CrMo3C2N2 (P-3m1) by LAK (remark: doubtful) => electronic density of states near the Fermi level (within about 0.4 eV) 0.374 states/eV per atom
Mn2GaAl (Pmmm), (110) surface, 6.5 Å film by GGA-PBE => work function Φ 4.5 eV
Cd4TeS3 (P-43m) by PBEsol+D3(BJ) => aggregate shear-wave velocity VS 1.613 km/s, θD^el 182.3 K
CaMgCdS3 (P-62m) by PET-OMat-S (machine-learned potential) => C11 101.9 GPa, C12 43.12 GPa, C13 16.25 GPa, C33 121.7 GPa, C44 -12.96 GPa, maximum zone-centre vibrational frequency of the computational cell 294.0 cm-1
211 MAX phase Nb2AlC, neutral niobium self-interstitial, 32-atom cell by GGA-PBEsol => electronic density of states near the Fermi level (within about 0.4 eV) 0.395 states/eV per atom
NiBi2 (C2/m), (001) surface, 16.4 Å film by GGA-PBE => mean nearest-neighbour (NN) spacing 2.674 Å, separation of the film's two opposite outermost atomic planes 14.22 Å, closest atom–atom distance 2.573 Å
MnFeNi (P3m1) by GGA-PBEsol => bulk elastic modulus 279 GPa
Ga3AlAs2Sb2(11-20) surface (P3m1), 4.2 Å film by GGA-PBE => VBM depth below vacuum 5.3 eV
K2PdBr3Cl (Amm2) by GGA-PBEsol => maximum zone-centre vibrational frequency of the computational cell 308.3 cm-1, E_mix (ref. K2PdCl4 and K2PdBr4, both P4/mmm) 0.984 meV/atom
alpha-quartz SiO2 (P3221) by vdW-DF => calculated minimum direct energy gap 5.975 eV; vs experimental value: SiO2 (P42/mnm): optical gap = 8.75 eV (single crystal, 290 K, optical absorption threshold)
RbGdS2(11-20) surface (R-3m), 4.1 Å film by GGA-PBEsol => mean nearest-neighbour (NN) spacing 2.769 Å, separation of the film's two opposite outermost atomic planes 2.503 Å, closest atom–atom distance 2.588 Å
NaAgGeS3 (P21) by rSCAN => electron effective mass m* 0.31 m_0
L12 Pd3Au (Pm-3m) by r2SCAN meta-GGA => ΔE_mix vs. Fm-3m Pd and Fm-3m Au -72.68 meV/atom
CaZnBiF(100) surface (P4/nmm), 6.3 Å film by GGA-PBEsol (remark: doubtful) => work function Φ 2.9 eV
TiBrCl(100) surface (P4/nmm), 8.8 Å film by DFT-LDA => magnetization M 0.7 μB per atom
CdZn2O3 (Cm), neutral zinc antisite on the cadmium site (site 2 of 2), 36-atom cell, from the pure elements by PET-OMat-S (machine-learned potential) => formation enthalpy -0.9 eV
Ta2NbN3, (10-10) film, about 14 Å thick (on the ordered crystal's own axes) by DFT-LDA => calculated bandgap energy 0.0 eV
HfCoNiSi2(100) surface (I-4m2), 7.5 Å film by GGA-PBEsol => work function Φ 4.6 eV
hcp Co(10-10) surface, 12.8 Å film by GGA-PBEsol => work function Φ 4.9 eV; vs experimental value: Co (P63/mmc): work function = 4.97 eV (photoelectric)
Ga2AlSb3 (I-4m2), zinc on the gallium site, under -1% of biaxial strain in the (001) plane, 1 in 10 by GGA-PBEsol => a-axis length 4.300 Å, c 18.47 Å, avg. dopant–NN distance (4 neighbors) 2.600 Å, atomic volume change ΔΩ/Ω0 -0.355 %
HfZr3NbN5 (Imm2) by r2SCAN meta-GGA => calculated bandgap energy 0.0 eV
TaMoN(100) surface (P4/nmm), 6.1 Å film by r2SCAN meta-GGA => work function Φ 3.8 eV
WMoSeTe3 (P3m1), P substituting for Se, 1 in 4 by rev-vdW-DF2 => calculated HOMO-LUMO gap 0.000 eV
TaWSi4 (Cmmm), (100) surface, 4.6 Å film by GGA-PBEsol => mean nearest-neighbour (NN) spacing 2.554 Å, separation of the film's two opposite outermost atomic planes 2.667 Å, closest atom–atom distance 2.521 Å